DFT-LDA run on beta-NaFeO2-type ZnGeN2, (100)-oriented surface, 10.8 Å thick finished: ionization potential (IP) = 5.75 eV
r2SCAN+D3(BJ) run on β-GaS (P63/mmc), two-dimensional structure, N = 4 layers finished: ionization potential (IP) = 6.02 eV [measured: GaS (P63/mmc): ionisation energy 6.5 eV (ultraviolet photoemission in ultrahigh vacuum)]
r2SCAN+D4 run on orthorhombic CdP2 (Pna21), (010)-oriented surface, 11.0 Å thick finished: ionization potential (IP) = 4.93 eV
GGA-PBEsol run on wurtzite HgTe, (11-20)-oriented surface, 11.5 Å thick finished: ionization potential (IP) = 4.99 eV [measured: HgTe (F-43m): ionisation energy 5.5 eV (photoelectric threshold)]
DFT-LDA run on ordered Zr0.75Hf0.25Se2, two-dimensional structure (remark: doubtful) finished: ionization potential (IP) = 5.96 eV
HSE run on rhombohedral ZnSiCS (R3m), (11-20)-oriented surface, 9.9 Å thick finished: ionization potential (IP) = 5.48 eV
GGA-PBEsol run on trigonal ordered GaP0.5As0.5 (P3m1), (11-20)-oriented surface, 7.8 Å thick finished: ionization potential (IP) = 5.36 eV
PW91 run on rhombohedral ordered GaTe0.5Se0.5 (R3m), two-dimensional structure, N = 3 layers (remark: doubtful) finished: ionization potential (IP) = 5.46 eV
optB88-vdW run on Bi3SbTe6, neutral tellurium vacancy (site 1 of 6) in a sheet, 20 atoms per supercell finished: ionization potential (IP) = 4.97 eV
GGA-PBEsol run on rutile-type SiO2, (110)-oriented surface, 11.9 Å thick finished: ionization potential (IP) = 7.98 eV [measured: SiO2 (amorphous): ionisation energy 9.4 eV]
GGA-PBEsol run on monoclinic MgCd3S2Se2 (Cm), (010)-oriented surface, 8.4 Å thick finished: ionization potential (IP) = 5.99 eV
GGA-PBE run on trigonal ordered InAs0.5Sb0.5 (P3m1), (11-20)-oriented surface, 6.8 Å thick finished: ionization potential (IP) = 4.98 eV